Task: estimate the HSEsol result for $\mathrm{Na_{Li}}$ in wurtzite LiBr [P6$_{3}$mc, no. 186] (1/18 substitution).
Answer: calculated widest gap near the Fermi level 5.933 eV and calculated gap between filled and empty levels 5.933 eV
As measured, undoped LiBr (Fm-3m) has a band gap of 7.6 eV.

Q: What does TPSS give for the (11$\bar{2}$0) surface plane of NaSnP [P6$_{3}$mc, no. 186] (d$_{slab}$ = 9.8 Å)?
A: The ionization potential is 3.72 eV.

Task: estimate the SevenNet-l3i5 (machine-learned potential) result for Al$_{2}$TaNbO$_{8}$ [Cm, no. 8].
Answer: highest zone-centre vibration of the computed cell 937.1 cm⁻¹

Q: What does DFT-r2SCAN give for $\mathrm{Ni_{Ir}}$ in Ti$_{2}$Ru$_{2}$IrRhAl$_{2}$ [I4mm, no. 107] (1/4 substitution)?
A: The lattice constant a is 4.314 Å, the lattice constant c is 11.93 Å, the mean distance from the doped site to its 14 nearest neighbours is 2.788 Å and the change in volume per atom is -0.528 %.

Q: What does DFT (LDA) give for Bi$_{3}$SbTe$_{6}$ [Cm, no. 8] (remark: doubtful: the gap is so narrow that the bands may be inverted)?
A: The mean electron effective mass is 0.09 electron masses.

Q: What does DFT-HSE06 give for a two-dimensional (2D) nanosheet of Sc$_{2}$Ge$_{2}$S$_{5}$ [P$\bar{3}$m1, no. 164] (2-layer slab)?
A: The ionization potential is 6.22 eV.

Task: estimate the DFT-PBEsol result for ZrPdTe4 [C2/m].
Answer: calculated band gap 0.00 eV

Q: What does DFT (LDA) give for the (110) surface plane of Heusler Co$_{2}$MnSi [Fm$\bar{3}$m, no. 225] (d$_{slab}$ = 7.8 Å)?
A: The work function is 5.11 eV.

Task: estimate the PET-OMat-S (machine-learned potential) result for $\mathrm{Mo_{Te}}^{×}$ (site 3 of 3) in MoVSeTe$_{3}$ [P3m1, no. 156] (pure-element reservoirs, 24-atom supercell) (remark: doubtful: it includes the strain energy of another functional's geometry).
Answer: formation energy 3.86 eV

Q: What does PET-OMAD-S (machine-learned potential) give for the (11$\bar{2}$0) surface plane of HfNbN$_{2}$ [P$\bar{6}$m2, no. 187] (d$_{slab}$ = 4.6 Å)?
A: The surface energy is 2.44 J/m².

Q: What does r²SCAN+D3(BJ) give for $\mathrm{Zr_{Ti}}$ in 1T-TiSe$_{2}$ (1/9 substitution)?
A: The substitution energy is -0.60 eV.

Task: estimate the DFT-PBEsol result for orthorhombic SnGeSc2Sb2S8 [#21].
Answer: mean distance from Ge to its 6 nearest neighbours 2.670 Å

Task: estimate the PET-MAD-S 1.6 (machine-learned potential) result for Ta$_{5}$NbN$_{6}$ [P$\bar{6}$2m, no. 189].
Answer: shear modulus (Hill average) 179.4 GPa, Young's modulus (Hill average) 442.7 GPa, elastic constant C11 496.7 GPa, elastic constant C12 203.3 GPa, elastic constant C13 117.5 GPa and elastic constant C33 623.6 GPa

Task: estimate the DFT-r2SCAN result for the (10$\bar{1}$0) surface plane of NaLaTe$_{2}$ [R$\bar{3}$m, no. 166] (d$_{slab}$ = 5.3 Å).
Answer: calculated smallest direct gap 0.905 eV

Q: What does DFT-PBE give for PtCdAl2 [P-3m1]?
A: The calculated band gap is 0.00 eV.

Task: estimate the DFT-PBEsol result for $\mathrm{V_{Pt}}^{×}$ (next to 3 Ge, 1 Si and 4 Ti) in Ti$_{2}$Pt$_{2}$GeSi [R3m, no. 160] (pure-element reservoirs, 24-atom supercell).
Answer: formation energy 3.20 eV